First-principles data

With DFT-PBEsol, we obtain for MgNb2Be2Ge2 [Immm] a shear modulus of 70 GPa and a Young's modulus of 178 GPa.

With DFT-r2SCAN, we obtain for La₄Sn₅Ge₂ [P2/m, no. 10] an energy of formation of -0.8 eV per atom.

Calculations on InGeSiP [Pmm2, no. 25] with r2SCAN, of the electrons alone, at long wavelengths yield a birefringence of 0.092 and a refractive index of 3.440.

With DFT-r2SCAN, we obtain for ZnBeGeSiN4 [I-4] a net moment of 0.0 μB per atom.

Calculations on Sr6ScGa(BO3)6 [R-3] with DFT-r2SCAN yield a net moment of 0.0 μB per atom.

Calculations on PdBe2 [Pnma] with anisotropic Eliashberg theory in r2SCAN yield a superconducting temperature by anisotropic Eliashberg theory in r2SCAN, with any correction for spin-orbit coupling of 0.4 K.

Calculations on half-Heusler hafnium nickel tin with r2SCAN with the gap of HSE06, with independent particles yield a film's extinction coefficient k at 365 nm of 2.87 and a film's refractive index n at 365 nm of 4.36.

Calculations on MnSc₂S₄ [Fd3̄m, no. 227] with DFT-r2SCAN yield a bulk modulus of 76 GPa.

With DFT-r2SCAN, we obtain for MgGa₂N₂ [R3̄m, no. 166] a density of 5.48 g/cm³, an energy above competing phases of -1 meV/atom and a cohesive energy of 4.05 eV/atom.

With DFT-r2SCAN, we obtain for Li₄Zn₂GaAl [P4̄m2, no. 115] a volume of 14 Å³ per atom.

With DFT-r2SCAN, we obtain for NaPbPd₆O₈ [Pm3̄, no. 200] an energy of formation of -0.8 eV per atom.

With DFT-r2SCAN, we obtain for Ti₂Ta₂O₉ [P2/m, no. 10] a density of 6.05 g/cm³, an energy above competing phases of 17 meV/atom and a cohesive energy of 7.09 eV/atom.

Calculations on the (110) facet of Si₂Te₃ (silicon telluride) [C2/c, no. 15] with DFT-r2SCAN yield a surface energy of 0.0 J/m².

With a learned potential, on a structure that the potential relaxed and DFT didn't, we obtain for Ba₃AlN₃ [C2/m, no. 12] a volume by a learned potential, on a structure that it relaxed and DFT didn't of 19.12 Å³ per atom, a formation energy by a learned potential, on a structure that it relaxed and DFT didn't of -0.837 eV per atom and an energy above rivals by a learned potential, on a structure that it relaxed and DFT didn't of 49 meV per atom.

With Meep, on r2SCAN+rVV10 with the gap of HSE06, we obtain for Li₄InGa₃Te₈ [P4̄, no. 81] a wire-grid extinction ratio at 248 nm of 62.0 dB and a wire-grid transmittance at 248 nm of 41 %.

With DFT-r2SCAN, we obtain for CdIn₂GeN₄ [Pmn2₁, no. 31] a density of 6.81 g/cm³, an energy above competing phases of -3 meV/atom and a cohesive energy of 3.72 eV/atom.

Calculations on Ti₃N₃F [P4/mmm, no. 123] with DFT-r2SCAN yield a bulk modulus of 243 GPa.

Calculations on the (131) surface of DyAlB4 [Cmmm] with DFT-r2SCAN yield a work function of 4.0 eV.

With DFT-r2SCAN, we obtain for α-tin monoxide(001) surface [P4/nmm, no. 129] a surface energy of 0.1 J/m².

Calculations on Ta₂BC [Cmcm, no. 63] (spin-orbit: if heavy) with the Boltzmann equation for a metal (r2SCAN, scaled by Ziman's formula, with PBEsol's spin-orbit correction) yield a phonon-limited resistivity at 77 K by Ziman's formula in r2SCAN, with any correction for spin-orbit coupling of 5.68 μΩ cm.

With r2SCAN's bands fitted to HSE06's (with spin-orbit coupling), we obtain for KSrBiTeO₆ [P1̄, no. 2] (temperature: 300, bands: hse06, carriers: holes, doping: 19) a band gap of the bands used, in HSE06 with spin-orbit coupling of 2.14 eV.

Calculations on KSc₂InS₄ [P2/m, no. 10] with DFT-r2SCAN yield an energy of formation of -1.8 eV per atom.

With DFT-r2SCAN, we obtain for ZnWN₂ [P6₃mc, no. 186] (temperature: 300) a lattice thermal conductivity in its best direction at 300 K by the Boltzmann equation in r2SCAN of 25.96 W/(m K), a mean lattice thermal conductivity with one isotope of each element at 300 K by the Boltzmann equation in r2SCAN of 22.27 W/(m K), a share of the heat-carrying phonons' scattering that is by four-phonon collisions at 300 K by the Boltzmann equation in r2SCAN of 8.0 %, a free path beyond which half of the heat is carried at 300 K by the Boltzmann equation in r2SCAN of 41.6 nm, a lattice thermal conductivity along a at 300 K by the Boltzmann equation in r2SCAN of 25.96 W/(m K) and a lattice thermal conductivity along b at 300 K by the Boltzmann equation in r2SCAN of 25.96 W/(m K).

Calculations on NiMnPt2O6 [Cmmm] with r2SCAN+U yield an energy of formation of -1.1 eV per atom.

Calculations on Ta3WN4 [P-6m2] (spin-orbit: if heavy) with Ziman's formula (on r2SCAN's electron-phonon coupling, with PBEsol's spin-orbit correction) yield a rise of the phonon-limited resistivity with temperature at 300 K in r2SCAN, with any correction for spin-orbit coupling of 0.460 % per K.

Calculations on Pt₄SeS₃ [P4̄m2, no. 115] with DFT-r2SCAN yield an energy of formation of -0.5 eV per atom.

With DFT-r2SCAN, we obtain for LiY₂S₃ [C2/m, no. 12] a bulk modulus of 70 GPa.

With DFT-HSE06, we obtain for LaGaTeO6 [P312] (temperature: 300) a lattice thermal conductivity along c at 300 K by the Boltzmann equation in HSE06 of 6.58 W/(m K).

Calculations on K₃InP₂ [Ibam, no. 72] (temperature: 300) with r2SCAN+rVV10 yield a lattice thermal conductivity along c at 300 K by the Boltzmann equation in r2SCAN of 1.31 W/(m K).

Calculations on MgMoO₄ (magnesium molybdate) [P2₁/m, no. 11] with r2SCAN+U yield a calculated least direct gap of 3.52 eV. In the lab, MgMoO4 (C2/m) shows an optical gap of 4.97 eV (the energy at which the edge's Urbach tails converge, from 100 to 500 K, by optical absorption, on a single crystal).

With r2SCAN+rVV10, we obtain for CsGaSnS₄ [P2/c, no. 13] a volume of 30 Å³ per atom.

Calculations on Bi(IO₃)(SO₄) (bismuth iodate sulfate) [P2₁/c, no. 14] with DFT-r2SCAN yield a volume of 13 Å³ per atom.